WC run on KCl finished: mean atomic volume = 30 Å^3/atom [expt.: volume 30.94 Å³/atom (diffraction)]
PET-OMat-S+D3(BJ) (machine-learned potential) run on HgFeAl₄Se₈ (space group No. 216), +2.25% biaxial strain parallel to (001) finished: elastic strain energy = 4.415 meV atom⁻¹, half-trace of the in-plane stress tensor (compression negative) = 1.383 GPa
GGA-PBEsol run on BaHg₃ (space group No. 221) (remark: doubtful) finished: mean carrier speed at the Fermi energy = 4.290 10⁵ m/s
GGA-PBEsol run on MgCdZn₂O₄ (space group No. 156), -2% axial strain in the [11̄00] direction finished: hole eff. mass (directional harmonic avg.) = 0.469 mₑ, elastic strain energy = 1.643 meV atom⁻¹, applied uniaxial stress (σ > 0 for tension) = -1.896 GPa